With DFT-HSE06, we obtain for Zn₂CdSeTe₂ (space group #156) (-0.75% axial strain in the [112̄0] direction) a calculated E_g (direct) of 0.984 eV, an E(ε) − E(0) of -0.118 meV atom⁻¹ and an axial stress under uniaxial loading (tensile positive) of -0.415 GPa.
With MS0, we obtain for Li₆PO₅I (space group #216) (+1% (001) biaxial strain) a calculated E_g (direct) of 6.236 eV.
With DFT-HSE06, we obtain for ReRa₂NaO₆ (space group #225) a calculated E_g (direct) of 3.267 eV.
Calculations on CuY₃Se₆ (space group #2) (uniaxial ε_[001] = +3%, ε_⊥ = 0) with HISS (remark: doubtful) yield a calculated E_g (direct) of 0.642 eV.
With rSCAN, we obtain for AlCsSe₂ (space group #15) a calculated E_g (direct) of 3.360 eV.
With DFT-HSE06, we obtain for ZnGaInO₄ (space group #160) (+1.5% (101̄0) biaxial strain) a calculated E_g (direct) of 2.860 eV, an E(ε) − E(0) of 4.112 meV atom⁻¹ and a mean in-plane normal stress in the tension-positive convention of 3.820 GPa. Measurements on unstrained ZnGaInO4 (R-3m) find a band gap of 3.27 eV (powder, optical gap).
Calculations on R-Nb2O5 (space group C2/m) (+0.75% biaxial strain in the (100) plane) with MGGAC yield a calculated E_g (direct) of 3.640 eV. Experimentally, unstrained Nb2O5 (orthorhombic T-phase, Pbam) has a band gap of 3.42 eV (powder, UV-vis spectroscopy).
Calculations on SnPb₄Se₂Te₃ (space group #160) (1 GPa) with DFT-HSE06 yield a calculated E_g (direct) of 0.687 eV.
Calculations on GeSi₁₃ (space group #8) with optB88-vdW yield a calculated E_g (direct) of 0.855 eV.
With MS2, we obtain for AlLaPbS₄ (space group #11) a calculated E_g (direct) of 2.586 eV.
With HSEsol, we obtain for Zn₂HgMg₂S₅ (space group #119) (lattice fixed to that of Mg₂HgZn₂Se₅) a calculated E_g (direct) of 1.949 eV.
Calculations on C₁₀H₂₂Cl₄Se₂Sn (space group #15) (0.5 GPa) with r2SCANh yield a calculated E_g (direct) of 3.973 eV.
With HSE06+D3(BJ), we obtain for C5H5NTe3 (space group P-1) (at 3 GPa) a calculated E_g (direct) of 0.709 eV.
Calculations on IrCaNaH₆ (space group #129) (+1.6% biaxial strain in (001), no Poisson relaxation) with DFT-HSE06 yield a calculated E_g (direct) of 4.782 eV, an E(ε) − E(0) of 1.666 meV atom⁻¹ and a mean in-plane normal stress in the tension-positive convention of 1.544 GPa.
With DFT-PBEsol, we obtain for ZrMgLiNaSe₄ (space group #10) (uniaxial ε_[100] = -1.5%, ε_⊥ = 0) a calculated E_g (direct) of 0.388 eV.
Calculations on PbS (space group #186) (-2% (0001) biaxial strain) with DFT-HSE06 yield a calculated E_g (direct) of 0.975 eV. Experimentally, unstrained PbS (rocksalt, Fm-3m) has a smallest direct gap of 0.41 eV (300 K).
With HISS, we obtain for C₄H₆ (space group #12) (-2.25% biaxial strain in (001), no Poisson relaxation) a calculated E_g (direct) of 6.778 eV.
With DFT-HSE06, we obtain for CdHgSeTe (space group #115) (lattice fixed to that of HgZnSeTe) a calculated E_g (direct) of 0.764 eV.
With CAM-B3LYP, we obtain for PdSBr (space group #12) a calculated E_g (direct) of 5.053 eV.
With rSCAN, we obtain for AlGaSTeSe (space group #1) a calculated E_g (direct) of 2.319 eV.
Calculations on Zn₂MgO₃ (space group #164) (+1.6% (0001) biaxial strain) with DFT-r2SCAN yield a calculated E_g (direct) of 2.148 eV. When Zn2MgO3 (alloy, P63mc) is measured, the band gap is 3.99 eV (film, optical transmission).
With LC-ωPBE, we obtain for Ag₂SrF₈ (space group #97) a calculated E_g (direct) of 9.579 eV and a median ħω of optical transitions of 17.91 eV.
Calculations on Au2TeBr6 (space group R-3) with HSE06+D3(BJ) yield a calculated E_g (direct) of 2.489 eV and a hole conductivity effective mass (directional harmonic mean) of 1.089 mₑ.
Calculations on CTe2 (space group Pbcn) (at 1 GPa) with r2SCAN+D3(BJ) yield a calculated E_g (direct) of 0.758 eV.
Calculations on PtHf₃S₈ (space group #164) with vdW-DF2 yield a calculated E_g (direct) of 1.458 eV.
Calculations on CoZrLiSi (space group #216) (lattice fixed to that of LiZrIrSi) with DFT-HSE06 yield a calculated E_g (direct) of 2.266 eV, a hole conductivity effective mass (directional harmonic mean) of 1.062 mₑ, a Voigt–Reuss–Hill shear modulus of 59.43 GPa, a Hill-averaged Young's modulus of 145.6 GPa, a single-crystal elastic constant C11 of 164.2 GPa and a single-crystal elastic constant C12 of 50.47 GPa.
Calculations on BaCdAsF (space group P4/nmm) (-1.5% uniaxial strain along [001]) with DFT-HSE06 yield a calculated E_g (direct) of 1.614 eV and a hole conductivity effective mass (directional harmonic mean) of 0.414 mₑ.
Calculations on WY₆S₁₂ (space group #148) with r2SCAN0 yield a calculated E_g (direct) of 2.261 eV.
With evGW0@r2SCAN, we obtain for Zr₃Si₂GeN₈ (space group #8) (10 GPa) a calculated E_g (direct) of 1.287 eV.
With TPSS, we obtain for WMoPb₂O₈ (space group #82) a calculated E_g (direct) of 3.238 eV.
With HSE06@PBE, we obtain for PbMgSSe (space group #160) (uniaxial ε_[0001] = +2.4%, ε_⊥ = 0) a calculated E_g (direct) of 1.807 eV.
With CAM-B3LYP, we obtain for Li4SnSiS6 (space group Cm) a calculated E_g (direct) of 5.415 eV.